DFT results

1. RuVTa₆ [No. 139], substitutional Mo on the vanadium site (Mo(V)), 1 out of 4: HISS electronic density of states near the Fermi level (within about 0.4 eV) 0.684 states/eV per atom
2. Ti₂HfSi₂ [No. 127], (101) face, film thickness 10.5 Å: HISS computed energy gap 0.00 eV
3. ordered In₀.₂₅Ga₀.₇₅Te₀.₂₅Se₀.₇₅ [No. 8], freestanding sheet, 2 ML: SCAN+rVV10 (remark: doubtful) EA 4.36 eV
4. Co₁₀WCr [No. 8]: PBEsol+DMFT largest screened d-shell local moment in the paramagnetic phase 0.569 μB, highest instantaneous on-site magnetic moment of the d electrons 2.068 μB, quasiparticle mass renormalization 1.825
5. RbSb [No. 19], (001) face, film thickness 12.7 Å: DFT-r2SCAN EA 1.16 eV
6. ordered HfTa₀.₅Nb₀.₅Ge [No. 71], (100) face, film thickness 7.6 Å: DFT-PBEsol workfunction 4.17 eV
7. MgRb₂ClBr₃ [No. 71]: DFT-PBEsol incompressibility 20 GPa
8. Al₂Cs₂P₂O₉ [No. 2], neutral Al-site vacancy (VAl), supercell of 45 atoms: DFT-HSE06 computed widest gap in the density of states around EF 3.567 eV, computed energy separation between the highest filled and lowest empty states 0.216 eV, M_tot per cell 3 μB, maximum atom-resolved spin moment 0.783 μB
9. GaFe₃Ta₂ [No. 194], (101̄0) face, film thickness 8.3 Å: PBEsol+DMFT largest screened d-shell local moment in the paramagnetic phase 2.094 μB, highest instantaneous on-site magnetic moment of the d electrons 2.461 μB
10. Ag₈Sc [No. 139], (110) face, film thickness 12.2 Å: BLYP computed energy gap 0.00 eV
11. Ge₅Si₇ [No. 3], neutral Ge-site vacancy (VGe) (site 2 of 3), supercell of 48 atoms: DFT-r2SCAN mean outward relaxation of the nearest neighbours around the defect -0.195 angstrom, displacement d_max of the most displaced host atom 0.273 angstrom
12. MoVSe4 [Pmma], neutral Se vacancy (next to 1 Mo and 2 V), 24-atom cell, from the pure elements: r2SCAN+rVV10 (remark: doubtful: it includes the strain energy of another functional's geometry) formation enthalpy 2.51 eV
13. Ni₃Sr₂ [No. 164], (101̄0) face, film thickness 10.5 Å: HSE03 computed energy gap 0.00 eV
14. α-tin selenide, freestanding sheet, 2 ML: rev-vdW-DF2 E_vac − E_VBM 4.52 eV; vs experiment: SnSe (orthorhombic (GeS-type, Pnma)): ionisation energy = 4.92 eV ((100) face, XPS secondary cut-off)
15. Ni2PTe2 [P63/mmc]: r2SCAN+rVV10 electronic density of states near the Fermi level (within about 0.4 eV) 0.513 states/eV per atom
16. Ta₂HfN [No. 129], (100) face, film thickness 6.5 Å: DFT-r2SCAN surface energy σ 2.71 J m-2